Ce2PdGa12 (P4/nbm): theory against experiment

### Volume
| source | value | notes |
|---|---|---|
| DFT-r2SCAN | 19.22 Å³/atom | calculated |
| measured | 19.31 Å³/atom | diffraction |